Ga1 Ir4 Sr2 Ti2 (C2/m, #12) / optB88-vdW / volume 21.5 Å³ per atom
Cu1 Nb1 O7 Se2 (Cmcm, #63) / PBE+D3(BJ) / volume 13.5 Å³ per atom
C2 Hf3 (P6_3/mmc, #194), under 6 GPa pressure / SevenNet-0 (machine-learned potential) / volume 15.0 Å³ per atom
δ′-Ti2N, -2% biaxial strain parallel to (001) / PET-OMAD-S (machine-learned potential) / volume 12.0 Å³ per atom [experiment: unstrained Ti2N (I41/amd): volume 12.58 Å³/atom (diffraction)]
SnGeO4 (Cmmm), +3% uniaxial strain along [001] / PET-MAD-S 1.6 (machine-learned potential) / volume 10.8 Å³ per atom
ordered In0.2Ga0.4Al0.4P (Cm, #8) / r2SCAN / volume 21.3 Å³ per atom
ordered In0.5Ga0.5S0.5Te0.5 (Fmmm, #69), under 1 GPa pressure / LDA (remark: doubtful: the k-mesh, or the interpolation on it, may be too coarse) / volume 24.1 Å³ per atom
Ag2 Al5 Ni1 (Pmm2, #25), +2.4% biaxial strain parallel to (001) / EAM (force field) (remark: doubtful: it relaxed to a cell whose proportions differ from the given one's by over 8%) / volume 16.5 Å³ per atom
ZnSb2 (Pa-3) / PBE / volume 25.5 Å³ per atom
wurtzite AlSb (P63mc), +2.25% biaxial strain in the (0001) plane / CHGNet 0.3.0+D3(BJ) (machine-learned potential) / volume 29.3 Å³ per atom [experiment: unstrained AlSb (F-43m): volume 28.86 Å³/atom (diffraction)]
La1 Pt3 Zn2 (Cmmm, #65) / PBEsol / volume 17.7 Å³ per atom
In1 K1 S1 Te1 (Pmm2, #25) / PBEsol / volume 36.1 Å³ per atom